Ge2SeTe [P4/mmm, No. 123] | PBEsol | formation energy: -0.14 eV/atom
In2AlGaNAs3 [R3m, No. 160] | PBE | density ρ: 5.096 g cm⁻³ | average nearest-neighbour interatomic distance: 2.392 angstrom | lattice parameter along the a axis: 3.990 angstrom | c: 40.07 angstrom | average N-site bond length (4 nearest neighbors): 2.304 angstrom
strontium magnesium niobate [P-3m1, No. 164] | r2SCAN+rVV10 | V/N: 12.7 Å³ per atom
Co3GeSnS2 [R-3m, No. 166], -1.5% isotropic strain within the (0001) plane | HSEsol | calculated band gap E_g: 0.00 eV
TaCoCuAl [P4mm, No. 99] | PET-OMat-S (machine-learned potential) | formation energy: -0.26 eV/atom
LaCo2As2 [I4/mmm, No. 139] | PBEsol | formation energy: -0.79 eV/atom
wurtzite magnesium telluride, +2.4% isotropic strain within the (11-20) plane | PBE | lattice parameter along the a axis: 4.666 angstrom | c: 7.679 angstrom | density ρ: 3.566 g cm⁻³ | average nearest-neighbour interatomic distance: 2.832 angstrom | shortest Te–X distance (X in the first shell): 2.832 angstrom | longest Te bond length in the first coordination shell: 2.861 angstrom; vs expt.: unstrained MgTe (wurtzite, P63mc): a = 4.54, c = 7.39 Å (298 K), density = 3.85 g/cm³
InGaTe2, free-standing 2D crystal | LDA (remark: doubtful) | CBM depth below vacuum: 4.17 eV
TaMo3Se8 [Imm2, No. 44], +1% isotropic strain within the (010) plane | PBE (remark: doubtful) | near-Fermi-level density of states (DOS, window half-width ≈ 0.4 eV): 0.261 states/eV per atom
Li2PdI6 [I4/mmm, No. 139] | vdW-DF-C09 | V/N: 33.9 Å³ per atom
B5NP4 [R3m, No. 160] | MACE-MPA-0 (machine-learned potential) | isotropic shear modulus μ (Hill approximation): 87.50 GPa | Hill-averaged Young's modulus: 224.5 GPa | elastic tensor component C11: 295.9 GPa | elastic tensor component C12: 129.1 GPa | elastic tensor component C13: 82.49 GPa | elastic tensor component C33: 374.5 GPa
cubic aluminium antimonide | r2SCAN | isotropic shear modulus μ (Hill approximation): 32.34 GPa | Hill-averaged Young's modulus: 81.34 GPa | elastic tensor component C11: 86.12 GPa | elastic tensor component C12: 40.80 GPa | elastic tensor component C44: 41.05 GPa; vs expt.: shear modulus = 32.5 GPa (isotropic average), Young's modulus = 83 GPa (polycrystal, 298 K), C11 = 89.39 GPa (sphalerite, 300 K, ultrasonic wave propagation), C12 = 43.4 GPa, C44 = 40.76 GPa (zinc blende, 300 K)
gold monosulfide [P6_3mc, No. 186] | PBEsol | bulk modulus B_0: 85 GPa
IrNiSi [Amm2, No. 38] | r2SCAN | near-Fermi-level density of states (DOS, window half-width ≈ 0.2 eV): 0.666 states/eV per atom
GeSiO4 [Cmmm, No. 65] | HSE06 | calculated lowest direct bandgap: 4.701 eV
hexagonal boron nitride, -1% isotropic strain within the (0001) plane | rev-vdW-DF2 | calculated band gap E_g: 3.58 eV; vs expt.: unstrained BN (hexagonal, P63/mmc): band gap = 5.8 eV (direct)